First-principles data

Within SevenNet-0 (machine-learned potential), MgZnSiGeO6 in R3 is found to have an elastic stiffness coefficient c44 of 44.92 GPa, a frequency of the highest optical mode at Γ in the computed cell of 717.8 cm-1, a formation energy referenced to the R3 phases of MgZnGe₂O₆ and MgZnSi₂O₆ of 9.902 meV atom⁻¹, a Poisson's ratio (Hill) of 0.313, a longitudinal wave velocity of the polycrystalline aggregate of 7.338 km s⁻¹ and a transverse acoustic velocity vT in polycrystalline form of 3.831 km s⁻¹. Within WC, TiW₄ (100) in C2/m, No. 12 (film thickness 6.5 Å) (remark: doubtful: it includes the strain energy of another functional's geometry) is found to have a surface formation energy of 3.74 J/m². Within DFT (PBEsol), Zn₄SSe₂Te (112̄0) in P3m1, No. 156 (film thickness 4.0 Å) is found to have an ionization potential (IP) of 5.94 eV. A C substitutional on N (next to 3 Nb and 3 Ta) in TaNb₃N₄ in P6̄m2, No. 187 (1 of 16 replaced) was studied in DFT (PBEsol), where its energy of substitution equals 1.27 eV. Within revPBE+D3(BJ), the (111) surface of fluorite CdF2 in Fm-3m (9.5 Å film) (remark: doubtful: it includes the strain energy of another functional's geometry) is found to have a surface formation energy of 0.51 J/m². Within DFT (r2SCAN), a S substitutional on C (site 2 of 3) in WTi₄C₅ in R3̄m, No. 166 (S doping level: 20%) is found to have a near-Fermi-level density of states (DOS, window half-width ≈ 0.4 eV) of 0.453 states/eV per atom. HfSSe in P3m1, No. 156 (biaxially strained by +1.5% in the (0001) plane) was studied in PBE+D3(BJ), where its theoretical widest DOS gap near the Fermi level EF equals 0.712 eV and its theoretical electronic gap between occupied and empty levels equals 0.712 eV. Within DFT (r2SCAN), a neutral Zr vacancy (next to 6 N) in HfZr2CN2 in P3m1 (24-atom cell, from the pure elements) is found to have an E_form of 3.14 eV. Within DFT (PBE), BaSrHf2O6 in P4/mmm is found to have a V/N of 14.6 A^3/atom. When Ta2O5 (Pmmm) is measured, the volume is 12.73 Å³/atom (diffraction). Within DFT (r2SCAN), Ta₂O₅ (tantalum pentoxide) in Cmmm, No. 65 is found to have a V/N of 13.8 A^3/atom. Within DFT (r2SCAN), a neutral O interstitial in Sc3AlN4 in Pm-3m (32-atom cell) is found to have a M_tot per cell of 2 Bohr magnetons and a highest spin moment of any atom of 0.378 Bohr magnetons. InAlPAs in R3m, No. 160 was studied in DFT (PBE), where its unit-cell edge length a equals 4.118 Å and its c-axis lattice parameter equals 20.34 Å.